compound; space group; system; expt.; theory; cell volume per atom [Å3/atom]
ordered Ta0.75Nb0.25C; P4/mmm, tetragonal; -; -; DFT (r2SCAN); 11.1
rutile osmium dioxide; -; under an applied pressure of 2.5 GPa; OsO2 (P42/mnm) at ambient pressure: volume 10.75 Å³/atom (diffraction); DFT (PBE); 10.7